Calculated properties

1. tetragonal HfZr3CN3 [I4mm], O_{N} defect (next to 1 Hf and 5 Zr), 16.7% O-doped: GGA-PBEsol average DOS within approximately ±0.4 eV of the Fermi level 0.280 states/eV per atom
2. wurtzite AlAs [P63mc], (10-10) surface, 10.5 Å film: HSE03 calculated minimum direct band gap 2.201 eV [lab value: bulk AlAs (zincblende, F-43m): smallest direct gap = 2.95 eV (300 K)]
3. trigonal In2BAs3(11-20) surface [P3m1], 8.0 Å thin film: MACE-MPA-0 (machine-learned potential) E_surf 0.11 J/m²
4. monoclinic MoSeTe [P21/m]: PBE+D3(BJ) E_f -0.44 eV atom⁻¹
5. rhombohedral Cr2Cl3Br3 [R3]: rev-vdW-DF2 magnetic moment per atom 0.75 μB/atom
6. CdSb-type zinc monoantimonide(010) surface, 3.8 Å thin film: GGA-PBE (remark: doubtful: it includes the strain energy of another functional's geometry) E_surf 0.25 J/m²
7. hexagonal InAu2Bi(11-20) surface [P-6m2], 4.4 Å thin film: GGA-PBE (remark: doubtful: it includes the strain energy of another functional's geometry) E_surf 0.48 J/m²
8. WTaCuAl5 [P4/mmm], Zn substituting for Cu, 1 in 4: GGA-PBE a 3.806 angstrom, lattice constant c 8.450 angstrom, ⟨d_NN⟩ (dopant site, 12-fold coordination) 2.786 angstrom, volumetric strain based on volume per atom 0.272 %
9. tetragonal Sr2HfSnO6 [I4/m], Pb_{Sn} defect, 1-in-4 replacement: PET-MAD-S 1.6+D3(BJ) (machine-learned potential) substitutional energy 3.16 eV
10. ζ-Nb4C3, B_{C} defect (site 2 of 2), 1-in-12 replacement: PET-OMat-S (machine-learned potential) substitutional energy 0.14 eV
11. thorium digermanide, (001)-oriented film, ≈10-Å-thick layer: LDA E_vac − E_F 3.78 eV
12. CaCo2P2 [I4/mmm], (100) surface, 7.7 Å film: GGA-PBE E_vac − E_F 4.09 eV
13. ZnCr2S4 [I41/amd], Mg substituting for Zn, 1 in 4: GGA-PBE substitutional energy -1.11 eV
14. CaGeN2 [I-42d], B substituting for Ge, 1 in 8: GGA-PBE net spin magnetization integrated over the cell 0.924 μ_B, maximum local spin moment 0.145 μ_B
15. rhombohedral GeSi3(11-20) surface [R3m], 7.8 Å slab, dangling bonds saturated with H: GGA-PBEsol calculated band-gap energy 1.09 eV
16. cubic cesium hexafluorosilicate [Fm-3m]: LDA volume 17.8 Å^3/atom [lab value: volume = 19.52 Å³/atom (diffraction)]
17. cesium tin(IV) iodide double perovskite: HSE06+D3(BJ) calculated band-gap energy 0.71 eV
18. Al2Ru [Fm-3m], (110) surface, 8.2 Å film: LDA E_vac − E_F 4.62 eV
19. hexagonal cadmium sulfide(10-10) surface [P63/mmc], 9.9 Å thin film: GLLB-SC calculated band-gap energy 1.53 eV [lab value: bulk CdS (hexagonal, P63mc): band gap = 2.42 eV]
20. trigonal MgZn2O3 [P3m1], N_{O} defect (site 3 of 6), 16.7% N-doped: GGA-PBE (remark: doubtful) calculated width of the largest electronic gap close to E_F 0.414 eV [lab value: MgZn2O3 (alloy, P63mc): band gap = 3.99 eV (film, optical transmission)]
21. tetragonal V2CrFe [P4/mmm]: SevenNet-l3i5 (machine-learned potential) (remark: without LO-TO splitting) highest optical phonon frequency at Γ 256 cm-1
22. CsBSe3 [P21/c], (001) surface, 6.1 Å film: PBE+D3(BJ) VBM depth below vacuum 4.35 eV
23. trigonal HfZr3Se8 [P-3m1], two-dimensional structure, 1-layer slab: rev-vdW-DF2 VBM depth below vacuum 5.74 eV
24. 1T-HfS2 [P-3m1], sheet, 3 layers: PBE0@PBE calculated band-gap energy 2.66 eV [lab value: bulk HfS2 (P-3m1): band gap = 1.96 eV (indirect)]